First-principles data

[DFT (r2SCAN)] NaSCN in Pnma: K0 = 17 GPa
[DFT (r2SCAN)] Mg4Te3Se in Pm-3m: K0 = 53 GPa
[DFT (r2SCAN)] CoTe in P63/mmc: K0 = 81 GPa
[DFT (r2SCAN)] ReMn2B in Cmcm: K0 = 202 GPa
[r2SCAN+rVV10] CsTa(PO4)2 in C2/m: K0 = 36 GPa
[DFT (r2SCAN)] HfNbO4 in I41md: K0 = 231 GPa
[DFT (r2SCAN)] Hf6Co8Be15 in Fm-3m: K0 = 147 GPa
[r2SCAN+U] Li4Ni3Ti3Nb2O16 in P1: K0 = 115 GPa
[DFT (r2SCAN)] HfFeAl in Cmcm: K0 = 133 GPa
[DFT (r2SCAN)] Mg4Pd3Cu in R-3m: K0 = 96 GPa
[r2SCAN+U] Cu2CoSiO5 in C2/m: K0 = 127 GPa
[r2SCAN+U+rVV10] ZrS3 in P21/m: K0 = 43 GPa
[DFT (r2SCAN)] Fe6GeB2 in C2/m: K0 = 180 GPa
[DFT (r2SCAN)] Pb2TeS in R-3m: K0 = 49 GPa
[r2SCAN+U+rVV10] K6Na2MnMo6O24·12H2O in R-3m: K0 = 39 GPa
[DFT (r2SCAN)] chalcopyrite AgInSe2 in I-42d: K0 = 51 GPa; vs measured: bulk modulus = 42 GPa (chalcopyrite)
[DFT (r2SCAN)] La3Ni2In3 in C2/m: K0 = 60 GPa
[r2SCAN+U] quadruple perovskite LaCu3Cr4O12: K0 = 222 GPa
[DFT (r2SCAN)] scheelite-type YVO4: K0 = 155 GPa; vs measured: bulk modulus = 138 GPa (powder, high-pressure XRD)
[r2SCAN+U] Zn2Mo3O8 in P63mc: K0 = 191 GPa
[DFT (r2SCAN)] CaMg7Si8O24 in P1: K0 = 107 GPa
[DFT (r2SCAN)] Os5AlSi4 in P4/mmm: K0 = 302 GPa
[DFT (r2SCAN)] BaSi6ON8 in Imm2: K0 = 180 GPa
[DFT (r2SCAN)] Ba3MoN4 in Pbca: K0 = 50 GPa
[DFT (r2SCAN)] TiCoNi2 in Amm2: K0 = 203 GPa
[DFT (r2SCAN)] MgPdAu4 in C2/m: K0 = 141 GPa
[DFT (r2SCAN)] Mn2VGe in Fm-3m: K0 = 109 GPa
[DFT (r2SCAN)] CaB2C6 in Fmm2: K0 = 138 GPa
[DFT (r2SCAN)] Hf3InC in Pm-3m: K0 = 152 GPa
[DFT (r2SCAN)] ZrCrMn in Pm: K0 = 89 GPa
[DFT (r2SCAN)] Ba3Al5 in P63/mmc: K0 = 36 GPa
[r2SCAN+rVV10] MgHgTe2 in Pmn21: K0 = 41 GPa